When CsLi3S4Ti (R3m) is calculated with r2SCANh, the calculated least direct gap is 4.09 eV, the density is 2.25 g/cm³ and the energy above competing phases is 41 meV/atom.
When BiCaNa3O5 (P-1) is calculated with DFT (r2SCAN) (remark: the crystal is unstable), the energy to give off O2 is 2.42 eV per molecule.
We ran DFT (PBE) on Co2FeY (R-3m) and found that its density is 7.34 g/cm³, its energy above competing phases is -21 meV/atom, its cohesive energy is 4.96 eV/atom and its states at Fermi level is 0.93 per eV per atom.
When Li3Mo4O11V2 (C2/m) is calculated with r2SCAN+U+rVV10, the volume is 10.7 Å³/atom.
When PdCuSn (I4/mmm) is calculated with DFT (PBEsol), the energy of formation is -0.29 eV/atom.
We ran DFT (r2SCAN) on Ca3Mn2S7Tl4 (P3m1) and found that its gain of a non-collinear order over the lowest collinear one is 0.0 meV per magnetic atom, its gain of a non-collinear order with the crystal held is 0.0 meV per magnetic atom, its gain of a non-coplanar order over the lowest flat or collinear one is 0.0 meV per magnetic atom, its gain of the lowest order found, collinear or not, over the try's own is 0.0 meV per magnetic atom, its net moment per magnetic atom with spins free to turn is 0.00 μB and its magnetisation with spins free to turn is 0.00 T.
We ran r2SCAN+U on F6MgRb2Tl (Fm-3m) and found that its largest atomic moment is 0.22 μB, its magnetisation is 0.00 T and its lead of parallel spins over the best other order is -26 meV per magnetic atom.
When CrO6VW (P4_2nm) (transition: Néel) is calculated with PBE force theorem, mean field, the mean-field Néel temperature by the force theorem is 232 K.
When Mg3O5Pt (C2/m) is calculated with DFT (r2SCAN), the density is 6.01 g/cm³, the energy above competing phases is 36 meV/atom and the cohesive energy is 4.97 eV/atom.
When NaCaMgPt2 (Imm2) is calculated with DFT (r2SCAN), the energy of formation is -0.69 eV/atom.
We ran hybrid DFT (HSE06) on CsCuF4 (I4/mcm) and found that its calculated band gap is 4.16 eV.
We ran r2SCAN+rVV10 on O2Te (P4_2/ncm) and found that its calculated band gap is 3.30 eV. In experiments on O2Te (P41212), the optical gap is 3.69 eV (from a Tauc plot for an indirect gap, at room temperature, by diffuse reflectance, on a powder).